DFT results

Crystal & Symmetry & System & experiment & Method & Remark & Result \\
\hline
Hf2NbSiC4 & Pmc2_1, #26 & V_{Hf}× (site 1 of 2), 32-atom cell, chemical potentials of the pure elements & - & LDA & doubtful: it includes the strain energy of another functional's geometry & formation enthalpy 5.8 eV \\
Ca3Pd2Ga3Ge & P31m, #157 & V_{Ga}×, 27 atoms per supercell & - & PBEsol & - & mean density of states in a window of roughly ±0.4 eV centred on E_F 0.415 states/eV per atom \\
Ca2Ni4InSb3 & P-4m2, #115 & Sb_{Ni}× (site 2 of 3), 30 atoms per supercell & - & PBEsol & - & mean density of states in a window of roughly ±0.4 eV centred on E_F 0.472 states/eV per atom \\
TiZn6 (0001) & R-3m, #166 & slab thickness = 20.7 Å & - & r2SCAN & - & mean density of states in a window of roughly ±0.2 eV centred on E_F 0.448 states/eV per atom \\
Fe2PdNi (1 0 0) & I4/mmm, #139 & slab thickness = 9.0 Å & - & r2SCAN & - & surface formation energy 2.2 J/m^2 \\
Ca3Ag3AsSb2 & P-62m & - & - & SCAN+rVV10 & - & formation energy -0.8 eV per atom \\
Cu2CdGeSeTe3 & Cm, #8 & - & - & PET-OMat-S (machine-learned potential) & - & lowest optical-branch frequency at the BZ center (negative for an imaginary mode) 39.32 cm⁻¹ \\
NaSr4B3N6 & Im-3m, #229 & B_{i}×, 28 atoms per supercell & - & PBEsol & - & total spin magnetic moment of the cell 1 μB; largest atomic spin magnetic moment 0.069 μB \\
Au2Ag7Ga2 (1 1 0) & C2/m, #12 & slab thickness = 13.9 Å & - & PBEsol & - & mean density of states in a window of roughly ±0.2 eV centred on E_F 0.334 states/eV per atom \\
ordered Al0.75In0.25P0.25As0.25Sb0.5 & Amm2, #38 & - & - & OFR2 & - & hole conductivity effective mass (directional harmonic mean) 0.211 m₀; alloy formation enthalpy from the Amm2 parent compounds Al4PAsSb2 and In4PAsSb2 17.83 meV per atom \\
BaSn3 & I4/mmm, #139 & - & BaSn3 (P63/mmc): band gap 0 eV (metallic, no gap) & PBEsol & - & computed E_g 0.0 eV \\
MgPd5Zn2 (1 0 0) & I4/mmm, #139 & slab thickness = 4.1 Å & - & PBEsol & - & mean density of states in a window of roughly ±0.2 eV centred on E_F 0.190 states/eV per atom \\
Ca3HfSn2N6 & C2/m & - & - & r2SCAN & - & bulk modulus 164 GPa \\
Pt3GeBi5 & P31m & (10-10) surface, 11.4 Å film & - & r2SCAN & doubtful & mean density of states in a window of roughly ±0.2 eV centred on E_F 0.418 states/eV per atom \\
Ti2ZnN MAX phase & - & Au_{Ti}, x_Au = 25% & - & revTPSS & - & mean density of states in a window of roughly ±0.4 eV centred on E_F 0.366 states/eV per atom \\
CuAl4 (11-20) & R-3m, #166 & slab thickness = 11.2 Å & - & HSE06 & doubtful: it includes the strain energy of another functional's geometry & surface formation energy 1.0 J/m^2 \\
MgSc5Pt4 (1 0 1) & P4/mmm, #123 & slab thickness = 9.8 Å & - & PBEsol & - & mean density of states in a window of roughly ±0.2 eV centred on E_F 0.820 states/eV per atom \\
Pt3TeS4Se & R3, #146 & sheet, 1L nanosheet & - & HSE06+D3 & - & average nearest-neighbour interatomic distance 2.413 Å; thickness t measured between outermost atomic centres 2.725 Å; cell parameter a 6.245 Å \\
ZnCd5Se3TeS2 & Pm, #6 & - & - & Stillinger-Weber (force field) & - & transverse sound velocity v_t of the polycrystalline aggregate 2.397 km/s; θ_D^el 265.4 K \\
TiMo5IrAg & Pmm2, #25 & - & - & PBEsol & - & mean density of states in a window of roughly ±0.4 eV centred on E_F 0.991 states/eV per atom \\
CrIr5 (10-10) & P-62m, #189 & slab thickness = 16.2 Å & - & SevenNet-l3i5 (machine-learned potential) & - & surface formation energy 3.1 J/m^2 \\
CaAg2GeSi & I4mm, #107 & Ge_{Si}×, 25-atom cell, chemical potentials of the pure elements & - & r2SCAN-L & doubtful: it includes the strain energy of another functional's geometry & formation enthalpy -0.1 eV \\
NbRuGe & P-6m2 & (11-20) surface, 6.4 Å film & - & MGGAC & - & mean density of states in a window of roughly ±0.2 eV centred on E_F 0.830 states/eV per atom \\
NaBrF2 & P63/mmc & I substituting for Br, 1 in 8 & - & LDA & doubtful: it includes the strain energy of another functional's geometry & energy of substitution -0.2 eV \\
NaSrLaBr6 & P3, #143 & H_{i}×, 27 atoms per supercell & - & HSE06 & - & computed energy of the lowest unoccupied state relative to the highest occupied state 2.638 eV; total spin magnetic moment of the cell 1 μB \\
Nb7Ir6 & R-3m, #166 & - & - & PBEsol & without LO-TO splitting & highest-frequency Γ mode without LO–TO splitting 290 cm⁻¹ \\
CsZn4P2As & P4/mmm, #123 & V_{As}×, 32 atoms per supercell & - & PBEsol & doubtful: the moment doesn't fit the electron count, so bands are partly filled on this k-mesh & computed energy of the lowest unoccupied state relative to the highest occupied state 0.000 eV \\
AgZn4 & I4/mmm & (101) surface, 8.2 Å film & - & PBEsol & - & surface formation energy 0.9 J/m^2 \\
K2MgC2O6 & R-3m, #166 & Ga_{Mg}, site fraction 1/4 & - & PBEsol & doubtful & computed max. energy gap near E_F 2.073 eV \\
Al4TiGeO10 & Amm2, #38 & Ti_{Al}× (site 2 of 2), 48 atoms per supercell & - & DD-r2SCANH & - & computed energy of the lowest unoccupied state relative to the highest occupied state 3.248 eV; total spin magnetic moment of the cell 1 μB; largest atomic spin magnetic moment 0.728 μB \\
InGa2N2As & P3m1, #156 & V_{As}×, 24-atom cell, chemical potentials of the pure elements & - & LDA & - & formation enthalpy 1.4 eV \\
ordered Hf2CoNiSi0.5Ge3.5 & Cm, #8 & - & - & PBEsol & - & mean density of states in a window of roughly ±0.4 eV centred on E_F 0.432 states/eV per atom; alloy formation enthalpy from the Pm parent compounds Hf2CoNiSi4 and Hf2CoNiGe4 6.766 meV per atom \\